Formula, Symmetry, Functional, Remark, Result, experiment
BiMnO3, Pm-3m, r2SCAN+rVV10, -, volume 11.5 Å³ per atom, -
ZnCo, Pm-3m, DFT-r2SCAN, -, density of states within about 0.2 eV of the Fermi level 1.542 states/eV per atom; mean Fermi velocity 2.602 10⁵ m/s; spin polarisation near the Fermi level -74.47 %; largest spin moment on one atom 1.306 μB, -
trigonal SiC, "P3m1, trigonal", PET-OMat-S (machine-learned potential), without LO-TO splitting, top optical phonon 942 cm⁻¹, "SiC (3C (zinc blende), F-43m): highest zone-centre phonon 797.5 cm⁻¹ (292 K, FTIR reflectance)"
SrMnPbBi, I4/mmm, MACE-MPA-0 (machine-learned potential), not the ground state, lowest optical phonon at the zone centre (negative if imaginary) 19.36 cm⁻¹, -